DFT results

| compound | space group | system | lab value | method | result |
|---|---|---|---|---|---|
| ordered Hg0.25Zn0.75Te | I-42m | - | - | HSE | calculated band gap 1.63 eV |
| K2WMo2ReO12 | R-3m | spin-orbit: if heavy | - | Ziman's formula (on r2SCAN's electron-phonon coupling, with PBEsol's spin-orbit correction) | phonon-limited temperature coefficient of resistivity α (300 K) 0.512 % per K |
| RuZn5 | Immm | - | - | GGA-PBEsol | magnetic moment per atom 0.00 μB per atom |
| PtSe | P4_2/mmc | - | - | HSE | calculated E_g^dir 1.32 eV; volumetric mass density 10.53 g cm⁻³; energy relative to the most stable decomposition products -58 meV/atom |
| Zn5Ga6O14 | P-1 | - | - | r²SCAN | shear modulus 80 GPa; elastic modulus 209 GPa |
| SiB4O8 | P4322 | - | - | r²SCAN | magnetic moment per atom 0.00 μB per atom |
| ordered BeSe0.8S0.2 | R3m | - | - | r2SCAN+rVV10, harmonic | minimum optical phonon frequency at q = 0 (r2SCAN, imaginary given as negative) 20 cm^-1; highest zone-centre mode frequency from r²SCAN, neglecting LO–TO splitting 641 cm^-1; lowest wavenumber of the cell-doubling phonons calculated with r2SCAN (negative if imaginary) 10 cm^-1; r²SCAN maximum phonon frequency ω_max 652 cm^-1; mean vibrational frequency from the r²SCAN functional 344 cm^-1; high-to-low edge ratio of the lowest-lying vibrational band gap at the r2SCAN level (1 if no gap opens) 1.18 |
| Cs6ZnTl6Ge6 (10-11) | R-3 | - | - | GGA-PBEsol | valence band maximum below the vacuum level 2.48 eV |
| MoS2 | P6_3/mmc | - | highest zone-centre phonon = 470 cm⁻¹ (300 K, infrared reflectivity) | LDA | frequency of the lowest Γ-point optical mode 35 cm^-1; ω_max(Γ) without LO-TO splitting 475 cm^-1 |
| Mg6Pd3Sn | P4/mmm | - | - | r2SCAN, harmonic | minimum optical phonon frequency at q = 0 (r2SCAN, imaginary given as negative) 48 cm^-1; highest zone-centre mode frequency from r²SCAN, neglecting LO–TO splitting 302 cm^-1; lowest wavenumber of the cell-doubling phonons calculated with r2SCAN (negative if imaginary) 23 cm^-1; phonon ω_min (r2SCAN, negative if imaginary, else 0) 0 cm^-1; r²SCAN maximum phonon frequency ω_max 303 cm^-1; mean vibrational frequency from the r²SCAN functional 169 cm^-1 |
| Tl4CdNb2O8 | P-4 | - | - | HSE | calculated E_g^dir 2.93 eV; calculated energy gap including spin-orbit interaction 2.62 eV; volumetric mass density 5.53 g cm⁻³; energy relative to the most stable decomposition products 40 meV/atom |
| Rb2TiMo3O12 | C2 | - | - | r²SCAN | magnetic moment per atom 0.00 μB per atom |
| La3RuN5 | Pnma | - | - | r2SCAN+rVV10 | ΔE_f -1.04 eV atom⁻¹ |
| LaAuIn4 | Cmcm | - | - | r²SCAN | volumetric mass density 8.77 g cm⁻³; energy relative to the most stable decomposition products 18 meV/atom; E_coh 3.34 eV atom⁻¹; Fermi-level density of states 0.38 per eV per atom |
| Sc4Mo3 | R-3 | - | - | revTPSS | atomic volume 18.9 A^3/atom |
| LuZn3Hf3F21 | C2/c | - | - | PBE0, of the electrons alone, at long wavelengths | refractive index 1.395; optical anisotropy Δn 0.006 |